Simulation summary

When AlAs<sub>2</sub>Ga<sub>2</sub>P (P3m1, trigonal) (P = 2 GPa) is calculated with PBEsol, the volume is 21 Å³/atom.
When CaPt<sub>2</sub>Zr<sub>2</sub> (I4/mmm, tetragonal) is calculated with r²SCAN, the phonon-limited resistivity at 300 K is 20 μΩ cm.
When BiScSe<sub>3</sub> (P2<sub>1</sub>/m, monoclinic) is calculated with mBEEF, the mean electron effective mass is 0.77 m_e.
We ran rVV10 on Lu<sub>5</sub>N<sub>4</sub> (R-3m, rhombohedral) (same cell size and shape as Sc<sub>5</sub>N<sub>4</sub>) (remark: without LO-TO splitting) and found that its highest zone-center phonon frequency is 626 cm-1.
We ran TASK on ZrSSe (P3m1) (at 4.5 GPa) and found that its calculated smallest direct gap is 1.650 eV.
We ran r²SCAN on CdHg3SSeTe2 (Amm2, no. 38) and found that its density is 7.142 g/cm³, its mean distance to the nearest neighbour is 2.677 Å, its lattice constant a is 4.466 Å, its lattice constant b is 8.948 Å, its lattice constant c is 12.57 Å and its mean distance from Hg to its 4 nearest neighbours is 2.741 Å.
When Mo2SSe3 (P-3m1) (on the lattice of Ti2SSe3) is calculated with rVV10 (remark: without LO-TO splitting), the highest zone-center phonon frequency is 316 cm-1.
When InVSe2 (P-6m2) (+2.25% shear strain between [0001] and [1-100]) is calculated with WC, the density of states within about 0.2 eV of the Fermi level is 0.559 states/eV per atom and the mean Fermi velocity is 3.484 10⁵ m/s.
We ran MACE-MPA-0 (machine-learned potential) on CrNNb (P4/nmm, tetragonal) (+2% axial strain along [001] at fixed cross-section) and found that its lowest optical phonon at the zone centre (negative if imaginary) is 117.5 cm⁻¹.
When CrCu<sub>2</sub>GaO<sub>4</sub> (C2/m, monoclinic) is calculated with r²SCAN, the shear modulus (Hill average) is 63.66 GPa, the Young's modulus (Hill average) is 170.3 GPa, the largest spin moment on one atom is 2.557 μB, the Poisson's ratio (Hill average) is 0.337, the longitudinal speed of sound in a polycrystal is 6.588 km/s and the transverse speed of sound in a polycrystal is 3.263 km/s.
When ordered Sr<sub>0.5</sub>Ca<sub>0.5</sub>Si<sub>2</sub> (P-3m1, trigonal) is calculated with PET-OMat-S (machine-learned potential), the formation energy is -0.4 eV/atom.
When In<sub>2</sub>N<sub>3</sub>Sc (P-3m1, trigonal) ((0001)-plane biaxial strain: -1.5%) is calculated with PBEsol (remark: doubtful), the static dielectric constant is 36.
When Pb<sub>2</sub>S<sub>2</sub>Se<sub>3</sub>Zn<sub>3</sub> (R3m, rhombohedral) is calculated with HSE06 (remark: doubtful: it includes the strain energy of another functional's geometry), the formation energy is -0.6 eV/atom.
When cubic antiperovskite Ca<sub>3</sub>OSn is calculated with r²SCAN, the volume is 22 Å³/atom. Measurements on it find a volume of 22.59 Å³/atom (diffraction).
We ran PBEsol on TiTaNiAu (P4mm) and found that its lowest optical phonon at the zone centre (negative if imaginary) is 110.7 cm⁻¹, its resistivity from phonons at 300 K (in the basal plane) is 11.99 μΩ cm, its resistivity from phonons at 300 K (along c) is 22.21 μΩ cm, its electron-phonon coupling constant λ is 0.232 and its electrons' mean free path at 300 K is 9.144 nm.
We ran PBEsol on HfS<sub>2</sub> (C2/m, monoclinic) (remark: doubtful) and found that its mean electronic relative permittivity is 10.69 and its long-wavelength refractive index (mean over directions) is 3.269. Experiment gives HfS2 (CdI2 type, P-3m1) an electronic permittivity of 5.3 (in the basal plane, 298 K, infrared reflectance). Experiment gives HfS2 (P-3m1) a refractive index of 2.49.
When HfHgCu4 (F-43m) is calculated with WC, the volume is 14 Å³/atom.
When CoP<sub>2</sub>RuTi (I-4m2, tetragonal) (same cell size and shape as ScRuCoP<sub>2</sub>) is calculated with HISS+SOC, the calculated band gap is 0.0 eV.
We ran HSE06 on Ag<sub>2</sub>Al<sub>2</sub>Se<sub>3</sub>Te (Pm, monoclinic) (remark: doubtful: it includes the strain energy of another functional's geometry) and found that its energy of mixing from AgAlTe2 and AgAlSe2 in the Pmn21 structure is 9.615 meV/atom.
We ran LDA on Ba<sub>2</sub>MgS<sub>4</sub>Sr (Cmmm, orthorhombic) and found that its volume is 27 Å³/atom.
When Mg<sub>6</sub>STe<sub>5</sub> (P31m, trigonal) is calculated with PBEsol, the formation energy is -0.9 eV/atom.
When Cu<sub>2</sub>LaO<sub>2</sub>ScTe<sub>2</sub> (P4mm, tetragonal) is calculated with PBEsol (remark: doubtful: the cell is unstable against strain in DFT), the elastic constant C11 is 157.0 GPa, the elastic constant C12 is 47.80 GPa, the elastic constant C13 is 56.41 GPa, the elastic constant C33 is 103.0 GPa and the elastic constant C44 is -8.14 GPa.
When CsKZn2P2 (P-3m1) is calculated with PBEsol (remark: doubtful), the mean electronic relative permittivity is 8.504, the mean lattice thermal conductivity at 300 K is 3.196 W/(m K), the lattice thermal conductivity across the c axis at 300 K is 4.337 W/(m K), the lattice thermal conductivity along the c axis at 300 K is 0.914 W/(m K), the mean lattice thermal conductivity at 300 K with a single isotope of each element is 3.297 W/(m K) and the long-wavelength refractive index (mean over directions) is 2.916.
We ran B3PW91 on CdGaSbTe (R3m, rhombohedral) ((0001)-plane biaxial strain: +0.75%) and found that its calculated smallest direct gap is 0.781 eV, its energy relative to the unstrained cell is 0.688 meV/atom and its mean in-plane stress, positive in tension is 0.667 GPa.
When CaMgRa<sub>2</sub>Se<sub>4</sub> (P2/m, monoclinic) (same cell size and shape as Ba<sub>2</sub>MgCaSe<sub>4</sub>) is calculated with r²SCAN, the lowest optical phonon at the zone centre (negative if imaginary) is 45.03 cm⁻¹, the mean electronic relative permittivity is 5.409 and the long-wavelength refractive index (mean over directions) is 2.326.
We ran HSE06 on WAlO4 (Cmmm) (-2% biaxial strain in the (001) plane) and found that its calculated band gap is 0.0 eV.
When Ag<sub>2</sub>As (P4/nmm, tetragonal) is calculated with rev-vdW-DF2, the density of states within about 0.2 eV of the Fermi level is 0.416 states/eV per atom.
When Ba5RaAs3I3 (Cm) is calculated with r²SCAN, the highest zone-centre vibration of the computed cell is 136.5 cm⁻¹ and the energy of mixing from Ra2AsI and Ba2AsI in the R-3m structure is 1.689 meV/atom.
We ran r²SCAN on BGa<sub>2</sub>P<sub>3</sub> (I-4m2, tetragonal) and found that its calculated band gap is 0.9 eV.
When Mo<sub>5</sub>Ta (Cmmm, orthorhombic) ((001)-plane biaxial strain: +1%) is calculated with LDA, the density of states within about 0.2 eV of the Fermi level is 0.522 states/eV per atom.
When Ba2ZrMnO6 (Fm-3m) is calculated with PBEsol+DMFT (remark: not the ground state), the largest lasting moment of a d shell in the paramagnet is 2.970 μB and the largest instantaneous moment of a d shell is 3.171 μB.
We ran PBEsol on AlHfIrMg (F-43m, cubic) and found that its static dielectric constant is 35.